Relaxed structures from a DFT study of Rh on Si's site in ZrSiO4 (I41/amd)

They can include metastable forms and reference structures, such as a clean host or a free molecule. Learned potentials proposed many of the starting structures, and made any amorphous part.

A periodic cell (O168RhSi41Zr42, charge -3), relaxed in r2SCAN:
252
Lattice="-13.2452 0 5.988 -6.6226 -13.2452 0 3.3113 3.3113 14.9701" pbc="T T T"
O -4.474 -8.068 0.306
O -5.751 -10.207 0.731
Si -3.304 -4.963 0.751
O -6.694 -12.712 1.102
O -9.954 -12.821 1.82
O -3.266 -6.166 1.838
O -3.317 -3.736 1.814
Rh -7.122 -10.827 1.981
Si -6.618 -4.993 2.232
Zr -3.301 -1.636 2.245
O -7.792 -8.618 2.647
O -5.36 -8.225 2.682
O -5.401 -1.664 2.666
O -1.231 -1.633 2.685
O -12.062 -11.608 3.337
O -7.839 -4.963 3.308
O -5.401 -4.981 3.31
O -7.992 -11.643 3.525
Si -6.581 -8.346 3.729
Zr -9.93 -4.978 3.74
Zr -3.303 -4.974 3.731
Si -6.617 -1.668 3.741
Zr -9.929 -11.612 3.813
O -9.983 -9.499 4.182
O -9.871 -7.076 4.152
O -3.285 -7.044 4.179
O -9.944 -2.901 4.173
O -3.312 -2.897 4.177
O -3.357 -0.469 4.185
O -13.228 -9.485 4.816
O -6.69 -7.077 4.75
O -13.24 -7.04 4.814
O -6.616 -2.89 4.809
O -6.63 -0.451 4.816
O -6.557 -9.492 4.869
O -0.015 -0.49 4.865
Zr -6.598 -11.624 5.143
Zr -13.249 -11.586 5.239
Si -9.928 -8.282 5.242
Zr -6.623 -4.991 5.216
Si -9.932 -1.665 5.231
Zr -13.243 -4.917 5.259
Si -3.324 -1.682 5.25
O -17.66 -11.846 5.564
O -15.295 -11.571 5.68
O -11.178 -11.603 5.711
O -11.144 -4.987 5.66
O -8.711 -4.969 5.661
O -4.537 -4.981 5.662
O -2.09 -4.963 5.667
O -8.727 -11.607 5.766
O -15.3 -8.276 6.29
O -8.716 -8.301 6.321
O -4.519 -8.256 6.319
O -11.146 -8.246 6.316
O -8.711 -1.671 6.303
O -4.541 -1.679 6.326
O -2.107 -1.675 6.326
O -11.145 -1.632 6.305
Si -16.551 -11.614 6.731
Zr -13.239 -8.266 6.739
Zr -6.618 -8.314 6.729
Si -9.93 -4.964 6.736
Si -3.315 -4.972 6.729
Zr -6.632 -1.655 6.736
Zr -13.249 -1.44 6.745
Si -9.957 -11.596 6.781
O -6.636 -6.199 7.133
O -6.636 -3.757 7.146
O -13.228 -10.36 7.172
O -6.63 -10.355 7.197
O -13.243 -6.165 7.164
O -13.242 -3.708 7.155
O -6.625 0.433 7.172
O 0.004 0.409 7.189
O -16.524 -10.362 7.769
O -9.971 -10.368 7.846
O -9.925 -6.184 7.809
O -3.304 -6.188 7.802
O -3.322 -3.753 7.803
O -9.937 -3.743 7.804
O -9.903 0.425 7.818
O -3.351 0.427 7.852
Si -13.255 -11.585 8.244
Zr -16.56 -8.292 8.212
Zr -9.929 -8.28 8.24
Zr -3.308 -8.28 8.246
Si -6.637 -4.981 8.209
Si -13.243 -4.924 8.218
Zr -3.315 -1.655 8.241
Zr -9.948 -1.63 8.235
Si -0.001 1.648 8.226
O -14.457 -8.265 8.653
O -12.018 -8.263 8.667
O -7.847 -8.268 8.661
O -5.401 -8.276 8.66
O -7.846 -1.668 8.652
O -5.408 -1.666 8.664
O -1.224 -1.66 8.662
O -12.023 -1.62 8.667
O -14.45 -11.586 9.327
O -12.02 -11.591 9.31
O -12.024 -4.962 9.299
O -7.851 -4.974 9.291
O -5.414 -4.98 9.271
O -14.455 -4.948 9.306
O -1.222 1.642 9.31
O 1.222 1.649 9.306
O -18.598 -11.659 9.496
Si -13.245 -8.269 9.73
Si -6.624 -8.279 9.727
Zr -9.944 -4.961 9.724
Zr -3.322 -4.967 9.709
Si -6.633 -1.659 9.729
Si -0.002 -1.656 9.729
Si -13.248 -1.649 9.728
Zr -3.318 1.656 9.748
Zr -16.697 -11.588 9.757
O -3.326 -7.049 10.147
O -3.303 -2.868 10.143
O -16.555 -9.481 10.155
O -9.93 -9.493 10.168
O -9.935 -7.053 10.159
O -9.941 -2.888 10.165
O -9.908 -0.456 10.171
O -3.312 -0.438 10.169
O -13.235 -9.485 10.807
O -6.637 -9.503 10.789
O -13.247 -7.051 10.804
O -6.63 -7.052 10.789
O -13.237 -2.893 10.783
O -6.642 -2.881 10.796
O -6.622 -0.447 10.806
O 0.001 -0.439 10.803
Zr -13.276 -11.588 11.207
Si -16.548 -8.272 11.227
Si -9.931 -8.271 11.235
Si -3.312 -8.263 11.241
Zr -13.25 -4.96 11.22
Zr -6.639 -4.971 11.212
Si -9.93 -1.666 11.237
Si -3.308 -1.661 11.232
Zr 0.003 1.66 11.219
O -8.727 -4.961 11.649
O -2.114 -4.959 11.635
O -4.559 -4.883 11.574
O 2.097 1.657 11.643
O -15.312 -11.586 11.695
O -11.162 -4.973 11.654
O -2.096 1.645 11.657
O -4.538 1.651 11.655
O -17.769 -11.59 11.776
O -15.33 -8.283 12.306
O -11.154 -8.271 12.301
O -8.715 -8.271 12.306
O -4.558 -8.29 12.26
O -11.145 -1.666 12.316
O -8.711 -1.672 12.313
O -4.533 -1.664 12.294
O -2.085 -1.66 12.297
Zr -13.243 -8.28 12.729
Zr -6.602 -8.282 12.734
Si -9.943 -4.969 12.726
Si -3.366 -4.931 12.674
Zr -6.62 -1.656 12.724
Zr 0.007 -1.652 12.72
Zr -13.248 -1.644 12.721
Si -3.319 1.644 12.726
Si -9.897 1.655 12.768
O -6.641 -10.385 13.128
O -6.647 -6.17 13.133
O -13.246 -3.747 13.146
O -6.625 -3.742 13.144
O 0.006 0.432 13.148
O -13.234 -10.366 13.157
O -13.245 -6.186 13.15
O -6.618 0.427 13.154
O -3.521 -6.162 13.679
O -3.321 -3.723 13.749
O -16.513 -10.367 13.84
O -9.94 -10.379 13.795
O -9.943 -6.189 13.796
O -9.947 -3.751 13.799
O -9.886 0.43 13.839
O -3.315 0.423 13.796
Zr -9.918 -8.286 14.227
Si -13.248 -4.965 14.219
Si -6.636 -4.962 14.22
Zr -9.933 -1.655 14.232
Zr -3.306 -1.683 14.236
Si -6.615 1.652 14.217
Si 0 1.657 14.216
Zr -3.273 -8.235 14.328
O -14.46 -8.265 14.648
O -12.022 -8.277 14.644
O -5.463 -8.292 14.579
O -5.405 -1.657 14.643
O -1.211 -1.662 14.645
O -7.86 -8.298 14.659
O -12.022 -1.662 14.654
O -7.84 -1.676 14.657
O -14.47 -4.962 15.287
O -12.031 -4.963 15.294
O -7.871 -4.952 15.279
O -5.444 -4.951 15.313
O -7.826 1.649 15.298
O -5.394 1.644 15.29
O -1.226 1.649 15.281
O 1.213 1.672 15.289
Zr -3.28 -5.097 15.647
Si -13.24 -8.273 15.719
Si -6.612 -8.28 15.729
Zr -9.944 -4.975 15.722
Si -6.616 -1.674 15.723
Zr -3.302 1.643 15.718
Zr -9.928 1.664 15.733
O -9.95 -9.506 16.146
O -9.942 -7.063 16.146
O -9.94 -2.879 16.148
O -3.329 -2.895 16.138
O -3.3 -0.447 16.142
O -16.538 -9.486 16.15
O -9.927 -0.442 16.153
O -13.241 -9.503 16.776
O -13.234 -7.048 16.78
O -6.76 -7.048 16.781
O -13.249 -2.879 16.781
O -6.607 -2.892 16.796
O -6.616 -0.451 16.791
Si -9.945 -8.285 17.221
Zr -13.258 -4.975 17.217
Zr -6.634 -5.008 17.206
Si -9.93 -1.66 17.224
Zr -6.613 1.646 17.209
O -11.154 -4.977 17.643
O -8.719 -4.944 17.636
O -8.705 1.646 17.626
O -4.519 1.628 17.63
O -11.173 -8.274 18.281
O -15.315 -8.227 18.259
O -11.153 -1.653 18.287
O -8.704 -1.668 18.285
Zr -13.253 -8.303 18.722
Si -9.933 -4.952 18.718
Si -9.924 1.659 18.707
O -13.191 -3.741 19.094
O -6.555 2.826 19.085
O -13.279 -6.179 19.157
O -9.906 2.89 19.742
O -9.929 0.436 19.761
Si -13.219 -4.932 20.2
O -12.026 -1.654 20.629

A periodic cell (O168RhSi41Zr42, charge -2, atomic moments summing to 1 μB), relaxed in r2SCAN with forces of up to 0.12 eV/Å left:
252
Lattice="-13.2452 0 5.988 -6.6226 -13.2452 0 3.3113 3.3113 14.9701" pbc="T T T"
O -4.486 -8.159 0.289
Si -3.306 -4.964 0.747
O -6.199 -10.22 0.802
O -6.666 -12.802 1.008
O -9.962 -12.837 1.821
O -3.29 -6.179 1.823
O -3.312 -3.746 1.819
Rh -7.055 -11.166 2.247
Si -6.617 -4.962 2.24
Zr -3.303 -1.649 2.259
O -7.815 -8.37 2.637
O -5.373 -8.25 2.667
O -5.409 -1.671 2.664
O -1.233 -1.625 2.707
O -12.045 -11.589 3.326
O -7.837 -4.966 3.314
O -5.399 -4.964 3.315
O -5.419 -11.548 3.48
O -7.997 -12.023 3.692
Si -6.601 -8.301 3.721
Zr -9.928 -4.976 3.742
Zr -3.303 -4.976 3.731
Si -6.619 -1.661 3.744
Zr -9.933 -11.627 3.852
O -9.925 -9.498 4.181
O -9.902 -7.067 4.164
O -3.299 -7.051 4.174
O -9.931 -2.889 4.162
O -3.306 -2.905 4.184
O -3.434 -0.48 4.2
O -13.236 -9.493 4.817
O -6.653 -9.493 4.824
O -13.231 -7.051 4.811
O -6.634 -7.066 4.786
O -6.622 -2.882 4.814
O -6.623 -0.443 4.821
O 0.104 -0.514 4.897
Zr -13.257 -11.588 5.242
Zr -6.638 -11.638 5.229
Si -9.926 -8.28 5.247
Zr -6.621 -4.979 5.229
Si -9.93 -1.662 5.229
Zr -13.241 -4.942 5.258
Si -3.337 -1.69 5.258
O -17.705 -11.692 5.58
O -15.317 -11.585 5.682
O -11.191 -11.592 5.715
O -11.144 -4.974 5.659
O -8.711 -4.97 5.661
O -4.533 -4.976 5.662
O -2.085 -4.975 5.664
O -8.747 -11.525 5.823
O -15.307 -8.28 6.294
O -11.149 -8.269 6.315
O -8.721 -8.276 6.335
O -4.527 -8.282 6.309
O -11.143 -1.654 6.299
O -8.712 -1.656 6.303
O -4.543 -1.7 6.346
O -2.103 -1.65 6.316
Si -16.567 -11.6 6.731
Zr -13.237 -8.273 6.739
Zr -6.628 -8.301 6.724
Si -9.93 -4.962 6.736
Si -3.31 -4.972 6.726
Zr -6.634 -1.656 6.744
Zr -13.248 -1.52 6.722
Si -9.993 -11.57 6.811
O -6.631 -6.198 7.145
O -13.25 -10.364 7.17
O -6.62 -10.356 7.191
O -13.24 -6.182 7.164
O -6.636 -3.754 7.152
O -13.247 -3.736 7.157
O -6.638 0.433 7.172
O -0.012 0.418 7.196
O -16.594 -10.356 7.77
O -9.934 -6.179 7.812
O -3.307 -6.19 7.798
O -3.306 -3.753 7.801
O -9.93 -3.743 7.806
O -9.952 0.433 7.81
O -10.022 -10.353 7.881
O -3.374 0.44 7.861
Si -13.281 -11.586 8.245
Si -6.638 -11.588 8.238
Zr -16.561 -8.286 8.22
Zr -3.312 -8.282 8.233
Si -6.632 -4.978 8.216
Si -13.242 -4.948 8.225
Zr -9.952 -1.64 8.23
Zr -3.319 -1.648 8.241
Zr -9.935 -8.267 8.251
O -14.463 -8.273 8.655
O -12.023 -8.264 8.667
O -7.846 -8.276 8.667
O -5.4 -8.276 8.658
O -7.852 -1.661 8.657
O -5.413 -1.661 8.668
O -1.226 -1.657 8.662
O -12.024 -1.646 8.655
O -14.493 -11.58 9.313
O -12.056 -11.592 9.321
O -14.458 -4.971 9.306
O -12.022 -4.969 9.305
O -7.846 -4.974 9.297
O -5.407 -4.974 9.277
O -1.238 1.663 9.315
O 1.21 1.654 9.309
Zr -16.7 -11.587 9.743
Si -13.249 -8.274 9.73
Si -6.621 -8.278 9.73
Zr -9.938 -4.957 9.726
Zr -3.31 -4.957 9.698
Si -13.235 -1.652 9.734
Si -6.637 -1.655 9.732
Si -0.002 -1.652 9.726
Zr -9.964 -11.579 9.761
O -3.316 -7.049 10.146
O -3.307 -2.858 10.138
O -16.547 -9.489 10.151
O -9.926 -9.485 10.183
O -9.927 -7.047 10.166
O -9.937 -2.882 10.162
O -9.94 -0.448 10.165
O -3.312 -0.427 10.169
O -13.242 -9.489 10.808
O -6.625 -9.498 10.802
O -13.246 -7.058 10.805
O -6.619 -7.053 10.794
O -13.249 -2.903 10.784
O -6.638 -2.877 10.8
O -6.63 -0.441 10.807
O -0.003 -0.432 10.799
Zr -13.283 -11.588 11.209
Si -16.551 -8.279 11.223
Si -9.923 -8.262 11.245
Si -3.313 -8.27 11.223
Zr -13.243 -4.967 11.221
Zr -6.626 -4.965 11.209
Si -9.931 -1.661 11.235
Si -3.308 -1.652 11.229
Zr -0.006 1.661 11.225
O -8.714 -4.962 11.65
O -4.538 -4.882 11.579
O -2.086 -4.909 11.597
O 2.091 1.631 11.627
O -17.776 -11.615 11.734
O -15.328 -11.589 11.68
O -11.151 -4.968 11.657
O -4.542 1.663 11.661
O -2.099 1.661 11.664
O -15.335 -8.28 12.304
O -11.146 -8.264 12.31
O -8.704 -8.264 12.317
O -4.546 -8.284 12.269
O -11.13 -1.69 12.331
O -8.706 -1.659 12.305
O -4.531 -1.654 12.295
O -2.084 -1.649 12.295
Si -3.32 -4.912 12.65
Zr -13.24 -8.281 12.723
Zr -6.6 -8.271 12.735
Si -9.929 -4.968 12.726
Zr -13.237 -1.661 12.727
Zr -6.619 -1.655 12.723
Zr 0.009 -1.65 12.717
Si -3.322 1.662 12.731
Si -9.915 1.646 12.751
O -13.233 -6.193 13.148
O -6.62 -6.175 13.126
O -13.236 -3.753 13.143
O -6.623 -3.745 13.147
O 0.001 0.44 13.143
O -13.241 -10.366 13.152
O -6.623 -10.369 13.152
O -6.621 0.431 13.15
O -3.368 -6.156 13.639
O -3.303 -3.709 13.744
O -16.537 -10.374 13.82
O -9.936 -10.362 13.801
O -9.928 -6.188 13.799
O -9.917 -3.757 13.806
O -9.903 0.427 13.827
O -3.318 0.44 13.798
Zr -9.921 -8.277 14.232
Zr -3.265 -8.27 14.233
Si -13.232 -4.971 14.213
Si -6.616 -4.971 14.214
Zr -9.927 -1.664 14.231
Zr -3.306 -1.645 14.227
Si -6.616 1.654 14.216
Si -0.002 1.655 14.224
O -14.462 -8.274 14.644
O -12.02 -8.277 14.645
O -5.409 -8.247 14.635
O -5.398 -1.655 14.641
O -1.212 -1.649 14.64
O -7.836 -8.262 14.675
O -12.019 -1.66 14.654
O -7.835 -1.671 14.651
O -14.455 -4.969 15.276
O -12.014 -4.966 15.289
O -7.83 -4.995 15.296
O -5.398 -4.973 15.279
O -1.231 1.649 15.284
O 1.209 1.646 15.296
O -7.833 1.653 15.29
O -5.397 1.652 15.289
Zr -3.271 -4.973 15.612
Si -13.241 -8.277 15.715
Si -6.6 -8.298 15.739
Zr -9.92 -4.973 15.723
Si -6.612 -1.669 15.718
Zr -9.932 1.649 15.718
Zr -3.305 1.658 15.726
O -16.555 -9.494 16.138
O -9.94 -9.497 16.146
O -9.935 -7.06 16.146
O -9.923 -2.886 16.15
O -3.307 -2.852 16.13
O -9.931 -0.451 16.145
O -3.311 -0.423 16.145
O -13.242 -9.504 16.777
O -13.239 -7.051 16.778
O -6.527 -7.083 16.823
O -13.24 -2.873 16.781
O -6.605 -2.891 16.788
O -6.614 -0.449 16.789
Si -9.938 -8.28 17.223
Zr -13.235 -4.965 17.204
Zr -6.601 -4.985 17.217
Si -9.926 -1.665 17.222
Zr -6.615 1.648 17.205
O -11.135 -4.97 17.635
O -8.697 -4.975 17.642
O -8.709 1.618 17.608
O -4.527 1.652 17.64
O -15.319 -8.27 18.251
O -11.165 -8.277 18.285
O -11.151 -1.657 18.285
O -8.701 -1.665 18.285
Zr -13.243 -8.289 18.706
Si -9.918 -4.963 18.715
Si -9.928 1.628 18.685
O -13.248 -6.176 19.129
O -13.2 -3.738 19.101
O -6.598 2.85 19.104
O -9.912 2.869 19.7
O -9.934 0.419 19.758
Si -13.209 -4.944 20.188
O -12.026 -1.657 20.627

A periodic cell (O168RhSi41Zr42, atomic moments summing to 0.9 μB), relaxed in r2SCAN:
252
Lattice="-13.2452 0 5.988 -6.6226 -13.2452 0 3.3113 3.3113 14.9701" pbc="T T T"
O -4.532 -8.261 0.31
Si -3.309 -4.967 0.748
O -6.627 -12.842 0.894
O -6.627 -10.329 0.885
O -9.887 -12.802 1.832
O -3.316 -6.188 1.819
O -3.303 -3.746 1.82
Rh -6.629 -11.579 2.245
Si -6.62 -4.954 2.245
Zr -3.3 -1.649 2.248
O -7.834 -8.326 2.657
O -5.412 -8.326 2.657
O -5.393 -1.647 2.674
O -1.209 -1.608 2.661
O -12.04 -11.589 3.32
O -7.839 -4.961 3.316
O -5.4 -4.957 3.314
O -7.882 -11.6 3.603
Si -6.623 -8.298 3.744
Zr -9.931 -4.971 3.742
Zr -3.31 -4.966 3.74
Si -6.615 -1.653 3.745
Zr -9.975 -11.589 3.791
O -9.949 -9.498 4.18
O -9.922 -7.063 4.167
O -3.325 -7.06 4.163
O -9.922 -2.88 4.164
O -3.297 -2.872 4.166
O -3.326 -0.435 4.18
O -13.25 -9.507 4.817
O -13.245 -7.072 4.814
O -6.623 -7.056 4.794
O -6.619 -2.874 4.814
O -6.623 -0.435 4.819
O -6.624 -9.483 4.858
O 0.001 -0.455 4.865
Zr -13.269 -11.593 5.25
Si -9.937 -8.276 5.247
Zr -13.243 -4.992 5.238
Zr -6.623 -4.967 5.233
Si -9.929 -1.658 5.233
Si -3.311 -1.658 5.246
Zr -6.626 -11.592 5.357
O -17.768 -11.59 5.617
O -15.344 -11.591 5.686
O -11.184 -11.587 5.686
O -11.153 -4.973 5.663
O -8.715 -4.966 5.663
O -4.532 -4.961 5.657
O -2.091 -4.963 5.657
O -8.744 -11.586 5.75
O -15.341 -8.293 6.313
O -11.158 -8.272 6.317
O -8.721 -8.276 6.323
O -4.529 -8.279 6.317
O -11.151 -1.672 6.301
O -4.533 -1.661 6.316
O -2.095 -1.654 6.323
O -8.715 -1.644 6.313
Si -16.587 -11.59 6.735
Zr -13.248 -8.287 6.74
Zr -6.626 -8.271 6.738
Si -9.934 -4.964 6.736
Si -3.311 -4.962 6.727
Zr -13.241 -1.693 6.695
Zr -6.623 -1.658 6.739
Si -9.978 -11.585 6.778
O -13.248 -10.372 7.17
O -6.627 -10.362 7.209
O -13.248 -6.2 7.161
O -6.627 -6.185 7.15
O -13.243 -3.763 7.163
O -6.631 -3.746 7.155
O -6.625 0.433 7.17
O -0.002 0.428 7.211
O -16.615 -10.378 7.82
O -9.976 -10.363 7.844
O -9.935 -6.181 7.811
O -3.31 -6.182 7.795
O -9.939 -3.742 7.807
O -3.313 -3.744 7.802
O -9.988 0.444 7.821
O -3.353 0.438 7.842
Si -13.242 -11.592 8.24
Zr -16.565 -8.284 8.232
Zr -9.938 -8.272 8.244
Zr -3.31 -8.276 8.224
Si -13.245 -4.982 8.234
Si -6.628 -4.966 8.225
Zr -3.313 -1.65 8.24
Zr -9.939 -1.65 8.234
Si 0 1.656 8.271
O -12.032 -1.608 8.648
O -14.473 -8.287 8.66
O -12.031 -8.278 8.662
O -7.846 -8.271 8.661
O -5.404 -8.272 8.658
O -7.848 -1.652 8.659
O -5.408 -1.658 8.659
O -1.219 -1.66 8.662
O -14.461 -11.59 9.309
O -12.029 -11.589 9.32
O -14.466 -4.978 9.302
O -12.026 -4.978 9.305
O -7.846 -4.966 9.299
O -5.407 -4.968 9.291
O -1.225 1.655 9.329
O 1.229 1.656 9.32
O -18.618 -11.6 9.588
Si -13.252 -8.281 9.732
Si -6.625 -8.277 9.729
Zr -9.935 -4.963 9.73
Zr -3.311 -4.954 9.706
Si -6.627 -1.653 9.731
Si 0.002 -1.656 9.731
Si -13.243 -1.636 9.735
Zr -16.525 -11.591 9.777
Zr -9.937 -11.583 9.751
O -3.311 -7.048 10.129
O -3.313 -2.862 10.144
O -16.545 -9.499 10.165
O -9.932 -9.491 10.169
O -9.935 -7.053 10.16
O -9.946 -2.873 10.154
O -9.917 -0.437 10.167
O -3.31 -0.427 10.164
O -13.246 -9.499 10.807
O -6.628 -9.498 10.801
O -13.251 -7.06 10.802
O -6.629 -7.055 10.799
O -13.243 -2.881 10.782
O -6.629 -2.873 10.8
O -6.622 -0.434 10.804
O 0.002 -0.437 10.804
Si -16.557 -8.275 11.229
Si -9.935 -8.269 11.235
Si -3.315 -8.273 11.188
Zr -13.244 -4.968 11.222
Zr -6.625 -4.965 11.216
Si -9.931 -1.659 11.234
Si -3.309 -1.65 11.227
Zr -6.606 1.655 11.234
Zr 0.005 1.654 11.234
O -8.716 -4.963 11.648
O -4.533 -4.922 11.615
O -2.088 -4.922 11.615
O -17.751 -11.595 11.735
O -15.309 -11.595 11.669
O -11.154 -4.966 11.651
O -4.524 1.662 11.662
O -2.087 1.662 11.664
O -4.542 -8.274 12.25
O -15.336 -8.271 12.299
O -11.155 -8.272 12.304
O -8.716 -8.27 12.309
O -11.147 -1.659 12.311
O -8.71 -1.664 12.304
O -2.089 -1.651 12.298
O -4.529 -1.649 12.298
Zr -13.243 -8.277 12.725
Zr -6.631 -8.276 12.722
Si -9.933 -4.968 12.722
Si -3.311 -4.922 12.68
Zr -13.243 -1.664 12.728
Zr -6.62 -1.657 12.724
Zr 0.003 -1.658 12.722
Si -3.303 1.666 12.733
Si -9.892 1.65 12.759
O -6.617 -10.374 13.144
O -13.239 -6.187 13.143
O -6.623 -6.182 13.137
O -13.24 -3.749 13.14
O -6.627 -3.746 13.143
O -0.001 0.433 13.149
O -13.23 -10.37 13.154
O -6.607 0.434 13.153
O -3.312 -6.157 13.707
O -16.511 -10.371 13.819
O -9.928 -10.361 13.804
O -9.931 -6.187 13.795
O -9.928 -3.752 13.797
O -3.31 -3.718 13.775
O -9.889 0.428 13.825
O -3.304 0.445 13.801
Zr -3.316 -8.277 14.103
Zr -9.934 -8.273 14.228
Si -13.239 -4.968 14.214
Si -6.624 -4.966 14.214
Zr -9.928 -1.666 14.228
Zr -3.308 -1.635 14.218
Si -6.606 1.654 14.224
Si 0.003 1.655 14.219
O -14.463 -8.275 14.642
O -12.024 -8.276 14.646
O -5.422 -8.278 14.6
O -7.834 -1.667 14.648
O -5.396 -1.657 14.645
O -1.217 -1.65 14.645
O -7.847 -8.276 14.668
O -12.021 -1.663 14.65
O -14.461 -4.964 15.279
O -12.021 -4.965 15.288
O -7.838 -4.981 15.294
O -5.402 -4.951 15.28
O 1.225 1.638 15.285
O -7.823 1.652 15.296
O -5.387 1.653 15.296
O -1.211 1.669 15.297
Si -13.245 -8.279 15.716
Si -6.604 -8.279 15.717
Zr -9.931 -4.972 15.716
Zr -3.312 -4.926 15.668
Si -6.614 -1.663 15.719
Zr -9.918 1.643 15.72
Zr -3.302 1.664 15.725
O -16.557 -9.504 16.128
O -9.943 -9.496 16.15
O -9.945 -7.059 16.148
O -9.927 -2.89 16.143
O -3.309 -2.86 16.142
O -9.929 -0.455 16.143
O -3.306 -0.424 16.144
O -13.242 -9.5 16.785
O -13.244 -7.057 16.784
O -6.573 -7.068 16.803
O -13.241 -2.875 16.791
O -6.611 -2.884 16.791
O -6.615 -0.444 16.791
Si -9.947 -8.277 17.22
Zr -13.242 -4.965 17.205
Zr -6.615 -4.975 17.216
Si -9.93 -1.672 17.216
Zr -6.61 1.651 17.209
O -11.149 -4.972 17.637
O -8.709 -4.98 17.642
O -11.149 1.61 17.62
O -8.703 1.61 17.615
O -4.521 1.657 17.641
O -15.333 -8.274 18.237
O -11.164 -8.278 18.294
O -11.15 -1.671 18.288
O -8.709 -1.675 18.287
Zr -13.248 -8.279 18.707
Si -9.932 -4.98 18.711
Si -9.925 1.61 18.682
O -13.247 -6.183 19.126
O -13.237 -3.746 19.132
O -6.621 2.87 19.127
O -9.927 2.847 19.705
O -9.926 0.404 19.772
Si -13.243 -4.967 20.202
O -12.023 -1.661 20.634
